Compound & Space group & Method & Volume [Å³ per atom] & observed \\
\hline
hexagonal LaYCl$_6$ & P$\bar{6}$ & PET-OMAD-S+D3(BJ) (machine-learned potential) & 24.1 & - \\
orthorhombic TaV & Cmmm & PBE & 16.1 & - \\
cubic MgZnAl$_4$O$_8$ & F$\bar{4}$3m & MACE-MPA-0+D3(BJ) (machine-learned potential) & 9.5 & - \\
Zn4Te3S & P-43m & PBEsol & 25.6 & - \\
tetragonal TaNb$_3$C$_2$N$_2$ & I4/mmm & PET-OMAD-S (machine-learned potential) & 10.7 & - \\
CsKSn4Cl10 & I422 & PET-OMAD-S (machine-learned potential) & 28.0 & - \\
tetragonal In$_2$PSb & P$\bar{4}$m2 & PBE+D3(BJ) & 30.3 & - \\
K2PtF6 & P-3m1 & PET-MAD-S 1.6 (machine-learned potential) & 14.6 & volume = 14.81 Å³/atom (diffraction) \\